Calculated properties

Calculations on In6P5N (C222) with DFT-r2SCAN yield a V/N of 24 Å3/atom.

Calculations on BaCdB2O5 (C2) with r²SCAN+D3(BJ) yield a hole conductivity effective mass (directional harmonic mean) of 2.513 m₀.

With PET-OMat-S (machine-learned potential), we obtain for Ir2PtNi (I-4m2) an elastic stiffness constant C44 of 140.3 GPa, a ν (Hill average) of 0.303, a longitudinal sound speed in the polycrystalline material of 4.775 km s⁻¹, an aggregate shear-wave velocity VS of 2.539 km s⁻¹ and a Debye temperature (elastic) of 351.2 K.

With optB88-vdW, we obtain for Zr6PtSi2 (P-62m) an electronic density of states near the Fermi level (within about 0.2 eV) of 1.041 states/eV per atom.

Calculations on K2CdGeSe4 (I-42m) with DFT-PBEsol yield an elastic stiffness constant C13 of 9.79 GPa, an elastic stiffness constant C33 of 71.81 GPa, an elastic stiffness constant C44 of 8.47 GPa, a ν (Hill average) of 0.279, a longitudinal sound speed in the polycrystalline material of 2.979 km s⁻¹ and an aggregate shear-wave velocity VS of 1.650 km s⁻¹.

Calculations on delafossite LaCuO2 (R-3m) (+3% uniaxial strain along [11-20]) with HSE06+BSE (remark: doubtful) yield a lowest direct exciton binding energy of 0.640 eV, a lowest bright exciton energy of 3.379 eV and a refractive index at 589 nm including excitonic effects of 2.288.

Calculations on Au5Sn2 (P4/mmm) with WC (remark: doubtful: it includes the strain energy of another functional's geometry) yield a ΔEf of 0.0 eV per atom.

With DFT-r2SCAN, we obtain for Ba2HfFeO6 (Fm-3m) a total magnetic moment per atom of 0.4 μB per atom.

Calculations on Mg4ZnS2TeSe2 (Cm) with BEEF-vdW yield a ΔEf of -1.2 eV per atom.

With DFT-r2SCAN, we obtain for InGeI2Br (Cm) a hole conductivity effective mass (directional harmonic mean) of 0.654 m₀.

With SevenNet-l3i5 (machine-learned potential), we obtain for antiperovskite Sr3NSb (Pm-3m) (ε_biax = -1% in the (001) plane) a V/N of 28 Å3/atom.

Calculations on Ba2CdWO6 (I4/m) with DFT-r2SCAN (remark: without LO-TO splitting) yield a maximum zone-center phonon frequency (no LO-TO splitting) of 831 cm^-1. When Ba2CdWO6 (Fm-3m) is measured, the highest zone-centre phonon is 845 cm⁻¹ (powder, Raman).

With DFT-r2SCAN, we obtain for KAuI2 (C2/m) (on the lattice of TlAuI2) (remark: without LO-TO splitting) a maximum zone-center phonon frequency (no LO-TO splitting) of 205 cm^-1.

Calculations on Ti4AlC2As (P-6m2) with DFT-HSE06 yield a calculated electronic band gap of 0.0 eV.

With PET-OMat-S (machine-learned potential), we obtain for Ga5AlN6 (Cmmm) a ΔEf of -0.2 eV per atom.

Calculations on Cu2ZnSiSe2Te2 (Fmm2) with GW (G0W0@HSE06) yield a calculated electronic band gap of 1.1 eV.